Q: What does GW (G₀W₀@r2SCAN) give for NaLaO2 (sodium lanthanum oxide) [I41/amd]?
A: The calculated band gap is 5.19 eV.

Task: estimate the hybrid DFT (HSE06) result for cubic antiperovskite Ca3GeO.
Answer: calculated minimum direct band gap 0.48 eV
Experimentally, Ca3GeO (Imma) has a band gap of 0.8 eV (powder, diffuse reflectance).

Task: estimate the Boltzmann equation in r2SCAN result for ZrSn2O6 [Cmmm] (temperature: 300, grain: 20).
Answer: r2SCAN BTE lattice thermal conductivity at 300 K, averaged over x, y and z 24.96 W m-1 K-1, 300 K lattice thermal conductivity (LTC) in the lowest-κ direction from r2SCAN Boltzmann transport calculations 20.18 W m-1 K-1, highest-to-lowest directional ratio of lattice thermal conductivity κl at 300 K obtained by solving the BTE with r2SCAN force constants 1.65, mean relative spectral width of the phonon modes at 300 K from Boltzmann transport theory at the r²SCAN level 1.1 %, proportion of κL due to wave-like phonon tunnelling at 300 K (Boltzmann equation, r2SCAN) 3 % and lattice contribution to the thermal conductivity κ_lat (300 K, 20 nm grains, r2SCAN) 8.2 W m-1 K-1

Task: estimate the DFT (r2SCAN) result for Cr2B (dichromium boride) [Fddd].
Answer: magnetic moment per atom 0.00 μB/atom

Task: estimate the DFT (r2SCAN) result for Ti2NbIn [P4/mmm].
Answer: formation energy per atom -0.20 eV/atom

Task: estimate the DFT (r2SCAN) result for Ca3Zn2As2H4 [I4/mmm].
Answer: V/N 15.9 Å³ per atom

Task: estimate the r2SCAN+D4 result for SeO2 (selenious anhydride) [Ama2].
Answer: calculated minimum direct band gap 4.27 eV

Task: estimate the DFT (r2SCAN) result for Y2Mo3Sn4 [Immm].
Answer: ρ_calc 7.59 g cm⁻³, E_compound − E_competing phases 34 meV/atom, cohesive energy Ec 4.63 eV/atom and total DOS at the Fermi energy 0.45 per eV per atom

Task: estimate the DFT (r2SCAN) result for Ca3WO6 (tricalcium tungstate) [R3].
Answer: ρ_calc 4.99 g cm⁻³, E_compound − E_competing phases 30 meV/atom and cohesive energy Ec 6.16 eV/atom

Task: estimate the phonons alone in PBEsol, at 300 K result for CrB-type niobium monoboride.
Answer: electron mean free path λ (300 K) 17.1 nm

Task: estimate the r2SCAN, from the optical spectrum result for LiMgCdIn [I-4m2].
Answer: conduction-electron plasma energy 7.34 eV

Q: What does DFT (r2SCAN) give for Ta2NiH2 [I4/mmm]?
A: The magnetic moment per atom is 0.00 μB/atom.

Q: What does DFT (PBEsol) give for Sc2BC2 [I4/mmm]?
A: The ρ(300 K) for 8 nm × 8 nm wire is 17.3 μΩ cm.

Q: What does r2SCAN+rVV10 with independent particles and HSE06's gap give for SrSbS2F [P21/m]?
A: The electronic contribution to the relative permittivity at the independent-particle level is 8.62, the polarization anisotropy of the absorption onset is 1.22 eV, the maximum theoretical power conversion efficiency (PCE) of a solar absorber layer 500 nm thick is 24.9 % and the absorption coefficient at 589 nm is 10.88 per μm.

Task: estimate the r2SCAN+rVV10 result for rocksaline MgWN2.
Answer: electron effective mass for density of states calculations 2.96 m_0, effective electron mass mn* in the direction of lowest mass 0.35 m_0, m*e along the heaviest axis 16.27 m_0, splitting between the lowest and next conduction bands at the conduction band minimum 0.00 eV, density of states effective mass of holes mdh 0.44 m_0 and effective hole mass mh* along the direction of smallest mass 0.30 m_0

Q: What does r2SCAN+rVV10 give for LaIn2I5 [Amm2] (remark: or more)?
A: The m*e along the heaviest axis is 50 m_0 and the hole effective mass in the heaviest direction is 50 m_0.

Task: estimate the DFT (r2SCAN) result for Cs2HgO2 [I4/mmm].
Answer: ρ_calc 5.82 g cm⁻³, E_compound − E_competing phases -241 meV/atom and cohesive energy Ec 2.65 eV/atom

Q: What does r2SCAN+rVV10 give for RbZnAs [P63/mmc]?
A: The V/N is 27.8 Å³ per atom.

Q: What does DFT (PBEsol) give for SrZn2Sn2 [I4/mmm]?
A: The ρ_calc is 6.41 g cm⁻³ and the total DOS at the Fermi energy is 0.23 per eV per atom.

Task: estimate the an independent-particle absorption spectrum (r2SCAN+rVV10, shifted to HSE06's gap) result for Ca2Ag2Sn2Te5 [P-3m1] (gap: HSE06, wavelength: 589, thickness: 500).
Answer: calculated absorption onset offset E_onset − Eg 0.31 eV, polarization anisotropy of the absorption onset 0.09 eV, absorption coefficient at 589 nm 22.56 per μm, maximum theoretical power conversion efficiency (PCE) of a solar absorber layer 500 nm thick 26.1 %, n at 589 nm 4.87 and refractive-index anisotropy at 589 nm 0.407

Q: What does an independent-particle absorption spectrum (r2SCAN, shifted to G0W0's gap) give for As8O11 [P1]?
A: The refractive-index anisotropy at 230 nm is 0.411, the n at 230 nm is 2.10 and the calculated absorption onset offset E_onset − Eg is 0.25 eV.

Q: What does DFT (r2SCAN) give for LuRu2Si2 [I4/mmm]?
A: The ρ_calc is 8.93 g cm⁻³, the E_compound − E_competing phases is -110 meV/atom, the cohesive energy Ec is 6.18 eV/atom and the total DOS at the Fermi energy is 0.43 per eV per atom.

Task: estimate the r2SCAN+rVV10 result for LiTl2IrCl6 [P-3m1].
Answer: min ω_opt(Γ) 34 cm^-1, max. Gamma-point phonon frequency (incl. LO/TO splitting) 382 cm^-1 and mean infrared-active phonon frequency 43 cm^-1

Task: estimate the hybrid DFT (HSE06) result for Sr2CuAsS [P63/mmc].
Answer: magnetic moment per atom 0.00 μB/atom